DFT results

At the r2SCAN level, Si₅C₃ in I-42m (-1.5% uniaxial strain along [001]) shows a calculated band gap of 0.39 eV.
At the PBEsol level, SrZnO₂ in R-3m (-2% biaxial strain in the (10-10) plane) shows a static dielectric constant of 6.8.
At the PBEsol level, FeNiSb in P-62m (remark: not the ground state) shows a net magnetic moment of 0.70 μB/atom. In experiments on FeNiSb (C1_b half-Heusler, F-43m), the saturation moment per atom is 0.787 μB.
According to revTPSS, PdSn in Pnma has a density of states within about 0.4 eV of the Fermi level of 0.271 states/eV per atom.
According to r2SCAN-L, Li₄OI₂ in I4/mmm has a volume of 19.0 Å³/atom.
According to EAM (force field), TaW₄Ti in Cmm2 (remark: without LO-TO splitting) has a highest zone-center phonon frequency of 254 cm-1.
According to RS-DDH, ScNbO4 in C2/c has a calculated band gap of 5.23 eV. When ScNbO4 (monoclinic wolframite-type, P2/c) is measured, the band gap is 4.8 eV (powder, UV-vis diffuse reflectance).
According to PET-OMAD-S (machine-learned potential), ZrVCu₂Ge₄ in P4mm has a volume of 14.9 Å³/atom.
According to PBEsol, KLi2VO4 in I-42m (at 2.5 GPa) has a volume of 11.8 Å³/atom.
At the PBEsol level, TiAuZn4 in P6/mmm (on the lattice of ZrAuZn4) shows a phonon-limited resistivity at 300 K of 28.1 μΩ cm.
According to r2SCAN, CaF2 in Fm-3m (+3.38% shear strain between [001] and [110]) (remark: without LO-TO splitting) has a highest zone-center phonon frequency of 331 cm-1. Measurements on unstrained CaF2 (fluorite, Fm-3m) find a highest zone-centre phonon of 323 cm⁻¹ (single crystal, 300 K, Raman spectroscopy).
At the PBEsol level, Ag₂B₂S₃Se in C2 shows a mean electronic relative permittivity of 8.568 and a long-wavelength refractive index (mean over directions) of 2.927.
At the r2SCAN level, MgFeF₆ in R-3 (+2.4% biaxial strain in the (0001) plane) (remark: doubtful: two programs disagree under PBEsol) shows a net magnetic moment of 0.50 μB/atom.
At the TASK level, Zr₃S₂Se₄ in P3m1 shows a mean electron effective mass of 0.60 m_e.
At the PET-MAD-S 1.6 (machine-learned potential) level, TiRh₅ in Cmmm (at 10 GPa) (remark: without LO-TO splitting) shows a highest zone-center phonon frequency of 268 cm-1.
According to HSE06, AlB2N3 in P-4m2 (at 4.5 GPa) has a calculated smallest direct gap of 4.717 eV.